First-principles data

DFT-r2SCAN run on stannite-type SnZnCu₂Se₄, uniaxial ε_[110] = -2.4%, ε_⊥ = 0 (remark: without LO-TO splitting) finished: top optical phonon = 236 cm-1; vs experiment: unstrained SnZnCu2Se4 (I-4): highest zone-centre phonon = 236 cm⁻¹ (powder, Raman)
DFT-r2SCAN run on monoclinic SnPb₂SeS₂ (C2/c) (remark: without LO-TO splitting) finished: top optical phonon = 211 cm-1
DFT-PBEsol run on Ir4PdAuZn6 (I4/mmm), +1% uniaxial strain along [001] (remark: without LO-TO splitting) finished: top optical phonon = 239 cm-1
PET-MAD-S 1.6 (machine-learned potential) run on monoclinic ZnAg₂SiO₄ (Pc), uniaxially strained by -0.5% along [001] (remark: without LO-TO splitting) finished: top optical phonon = 908 cm-1
DFT-PBEsol run on InAl3P2SbAs (Amm2), at 4.5 GPa (remark: without LO-TO splitting) finished: top optical phonon = 427 cm-1
DFT-r2SCAN run on tetragonal HfGeSe₄ (I4₁/a), uniaxially strained by +2.4% along [100] (remark: without LO-TO splitting) finished: top optical phonon = 246 cm-1
DFT-PBEsol run on tetragonal NbGeP (P4/nmm) (remark: without LO-TO splitting) finished: top optical phonon = 370 cm-1
HISS run on wurtzite ZnO (P6₃mc), uniaxially strained by +1% along [1-100] (remark: without LO-TO splitting) finished: top optical phonon = 573 cm-1; vs experiment: ZnO (P63mc): highest zone-centre phonon = 552 cm⁻¹ (the silent B1 mode, at 10 K, by inelastic neutron scattering, on a single crystal)
DFT-PBEsol run on monoclinic Bi₃Y₃La₃Te₂Se (Cm), at p = 2 GPa (remark: without LO-TO splitting) finished: top optical phonon = 173 cm-1
DFT-r2SCAN run on monoclinic W₄Zn₃CdO₁₆ (P2) (remark: without LO-TO splitting) finished: top optical phonon = 901 cm-1
rVV10 run on trigonal MoNbS₃Se (P3m1), uniaxially strained by -0.75% along [11-20] (remark: without LO-TO splitting) finished: top optical phonon = 399 cm-1
PET-OMAD-S (machine-learned potential) run on ZrCdAg2 (I-4m2) (remark: without LO-TO splitting) finished: top optical phonon = 183 cm-1
DFT-PBEsol run on rhombohedral YMg₂SbO₆ (R-3), using the Mg₂BiSbO₆ cell parameters (remark: without LO-TO splitting) finished: top optical phonon = 635 cm-1
PET-OMat-S (machine-learned potential) run on cubic Al₂PtTi (Fm-3m) (remark: without LO-TO splitting) finished: top optical phonon = 317 cm-1
LDA+SOC run on trigonal TaO₂ (P-3m1) (remark: without LO-TO splitting) finished: top optical phonon = 600 cm-1
DFT-r2SCAN run on tetragonal Co₃GeAl₂ (P4/mmm) (remark: without LO-TO splitting) finished: top optical phonon = 384 cm-1
DFT-HSE06 run on trigonal CdLiRbF₆ (P312) (remark: without LO-TO splitting) finished: top optical phonon = 451 cm-1
r²SCAN+rVV10 run on Cd2MnI5Cl (Cm) (remark: without LO-TO splitting) finished: top optical phonon = 199 cm-1
r²SCAN+D3(BJ) run on A-type Y₂O₃, +3.6% [0001]/[11-20] shear strain (remark: without LO-TO splitting) finished: top optical phonon = 519 cm-1; vs experiment: unstrained Y2O3 (Ia-3): highest zone-centre phonon = 592 cm⁻¹ (powder, Raman)
PET-OMat-S (machine-learned potential) run on rhombohedral AlSc₂Y₂N₅ (R-3m) (remark: without LO-TO splitting) finished: top optical phonon = 627 cm-1
DFT-HSE06 run on orthorhombic Ti₃C (Cmmm) (remark: without LO-TO splitting) finished: top optical phonon = 718 cm-1
DFT-HSE06 run on monoclinic Al₂Au₂SeS₃ (C2), using the Ag₂Al₂SeS₃ cell parameters (remark: without LO-TO splitting) finished: top optical phonon = 420 cm-1
DFT-PBEsol run on tetragonal Au₄Hf (I4/m) (remark: without LO-TO splitting) finished: top optical phonon = 142 cm-1
DFT-PBEsol run on tetragonal Ga₅N₄As (I-4m2) (remark: without LO-TO splitting) finished: top optical phonon = 614 cm-1
DFT-r2SCAN run on La6As3P (Cm), +0.5% uniaxial strain along [100] (remark: without LO-TO splitting) finished: top optical phonon = 246 cm-1
DFT-r2SCAN run on baddeleyite-type TaNO (remark: without LO-TO splitting) finished: top optical phonon = 845 cm-1; vs experiment: highest zone-centre phonon = 835 cm⁻¹ (powder, Raman at ambient conditions)
DFT-r2SCAN run on orthorhombic NbTa₂AsP₂ (Amm2), uniaxial ε_[001] = -3%, ε_⊥ = 0 (remark: without LO-TO splitting) finished: top optical phonon = 390 cm-1
MACE-MPA-0 (machine-learned potential) run on rhombohedral SnNi₅ (R32) (remark: without LO-TO splitting) finished: top optical phonon = 260 cm-1
DFT-HSE06 run on tetragonal AgNiTi₄ (P4/mmm), using the Ti₄NiCu cell parameters (remark: without LO-TO splitting) finished: top optical phonon = 354 cm-1
DFT-PBEsol run on rhombohedral HfBi₂MgO₆ (R3), +1.5% [11-20]/[0001] shear strain (remark: without LO-TO splitting) finished: top optical phonon = 675 cm-1
DFT-PBEsol run on Au2HgGeTe4 (I-42m) (remark: without LO-TO splitting) finished: top optical phonon = 202 cm-1
DFT-PBEsol run on Cs3Br2I (P-3m1) (remark: without LO-TO splitting) finished: top optical phonon = 90 cm-1